Simulation summary

According to r²SCAN, Br1 Cs1 F1 [Pmma] has a formation energy of -1.93 eV per atom.
At the r²SCAN level, Ru3 Th7 [P63mc] shows a formation energy of -0.42 eV per atom. Experiment gives it a formation enthalpy of -505.4 kJ/mol (hexagonal, 298 K).
At the r2SCAN+rVV10 level, Ca1 Ge1 N1 [P4/nmm] shows a formation energy of -0.84 eV per atom.
According to r2SCAN+rVV10, K2 O6 P1 Ta1 [Pnma] has a formation energy of -2.72 eV per atom.
At the PBE level, Bi1 Ca1 Sn2 [P4/mmm] shows a formation energy of -0.38 eV per atom.
According to r²SCAN, CsGa2F7 [P4/mmm] has a formation energy of -2.96 eV per atom.
At the HSE06 level, Hf1 Mg1 N2 [I41/amd] shows a formation energy of -1.54 eV per atom.
At the r²SCAN level, Au1 H2 Rb1 [R-3m] shows a formation energy of -0.27 eV per atom.
At the r2SCAN+rVV10 level, O4 P1 Sb1 [P21/m] shows a formation energy of -2.07 eV per atom.
At the r²SCAN level, Nb2 Pt3 Sn3 [R3m] shows a formation energy of -0.43 eV per atom.
According to rev-vdW-DF2, TlSnF3 [Cc] has a formation energy of -2.16 eV per atom.
At the r²SCAN level, PbBi [Amm2] shows a formation energy of 0.07 eV per atom.
At the r²SCAN level, PbTiF6 [R-3m] shows a formation energy of -3.28 eV per atom.
According to r²SCAN, LiHg(BF4)F2 [P1] has a formation energy of -2.60 eV per atom.
According to HSE06, Ga1 H6 K2 Rh1 [Fm-3m] has a formation energy of -0.24 eV per atom.
According to r2SCAN+rVV10, Cd2 I1 P2 Sb1 [C2/c] has a formation energy of -0.28 eV per atom.
According to PBE, Na1 S2 Zr1 [P63/mmc] has a formation energy of -1.51 eV per atom.
At the HSE06+D3 level, Al2 Se3 [Cc] shows a formation energy of -0.96 eV per atom. Experimentally, Al2 Se3 (Cc) has a formation enthalpy of -569 kJ/mol (298 K, thermochemical tables).
According to r²SCAN, CsIBr2 [R-3m] has a formation energy of -1.12 eV per atom.
At the r2SCAN+rVV10 level, Al1 Na1 Te2 [I-4m2] shows a formation energy of -0.73 eV per atom.
According to r²SCAN, ScTaC2 [Fd-3m] has a formation energy of -0.83 eV per atom.
According to r²SCAN, I1 K1 O3 [Pc] has a formation energy of -0.99 eV per atom. When I1 K1 O3 (P1) is measured, the formation enthalpy is -501.4 kJ/mol (298 K).
According to HSE06, BaSb2O6 [P-31m] has a formation energy of -1.93 eV per atom.
According to r²SCAN, Pt1 Rh1 Sc1 Zn1 [F-43m] has a formation energy of -0.94 eV per atom.
At the optB86b-vdW level, In1 Te3 Y1 [P-3m1] shows a formation energy of -0.81 eV per atom.
According to PBEsol, In1 La2 Th1 [P4/mmm] has a formation energy of -0.24 eV per atom.
According to r²SCAN, Hf3 Li2 N4 O1 [Immm] has a formation energy of -2.01 eV per atom.
At the r²SCAN level, Al2 Li1 [I41/amd] shows a formation energy of -0.09 eV per atom.
At the r²SCAN level, Fr1 La1 O2 [P63/mmc] shows a formation energy of -2.73 eV per atom.
At the r²SCAN level, ScF3 [Pnma] shows a formation energy of -4.22 eV per atom. Experimentally, ScF3 (Pm-3m) has a formation enthalpy of -1629.2 kJ/mol (298 K).
According to r2SCAN+rVV10, Cl3 Ga1 La3 [Pm-3m] has a formation energy of -1.91 eV per atom.
According to r2SCAN+rVV10, Na4 Te20 Tl15 [I4] has a formation energy of -0.33 eV per atom.